Li2PtN (P-3m1)
functional: r²SCAN
volume: 12.4 Å³ per atom

Bi2ClO4Y (P4/mmm)
functional: LDA
volume: 15.8 Å³ per atom
expt.: volume = 16.46 Å³/atom (diffraction)

Sn3As4 (tin arsenide) (R-3m)
functional: r²SCAN+rVV10
volume: 23.7 Å³ per atom

CaZn2O3 (calcium zinc oxide) (Cmc21)
functional: HSE06
volume: 13.4 Å³ per atom

Pd2PtH2 (Cc)
functional: r²SCAN
volume: 10.5 Å³ per atom

HfAuGa intermetallic (P-6m2)
functional: r²SCAN
volume: 18.1 Å³ per atom

HfBe4Zn intermetallic (P-6m2)
functional: PBE
volume: 11.3 Å³ per atom

KNa4Cl5 (R-3m)
functional: r²SCAN+rVV10
volume: 23.1 Å³ per atom